PBEsol gives IrRhNiAl3 (space group P3m1, No. 156) a volume of 12.9 Å³/atom.
PBEsol gives Ga4NPSb2 (space group R3m, No. 160) (under an applied pressure of 1 GPa) a volume of 21.5 Å³/atom.
PBE predicts that Si3C2Ge (space group Cm) has a density of states within about 0.4 eV of the Fermi level of 0.168 states/eV per atom.
PBEsol predicts that strontium aluminum niobate (space group P4/mmm, No. 123) has a volume of 12.0 Å³/atom.
PBEsol gives La5Si3 (space group P63/mcm, No. 193) (using the La5Ge3 cell parameters) a calculated band gap of 0.00 eV. Measurements on unstrained La5Si3 (I4/mcm) find a band gap of 0 eV (a metal, no gap).
PBEsol gives TiAl3-type VPd3 (+1.2% (001) biaxial strain) a volume of 14.2 Å³/atom. Measurements on unstrained VPd3 (I4/mmm) find a volume of 14.34 Å³/atom (diffraction).
LDA predicts that HgZn2S3 (space group P3m1, No. 156) (-1% (0001) biaxial strain) has a calculated smallest direct gap of 0.325 eV.
HSE03 predicts that a two-dimensional structure of WMoTe4 has a calculated band gap of 1.51 eV.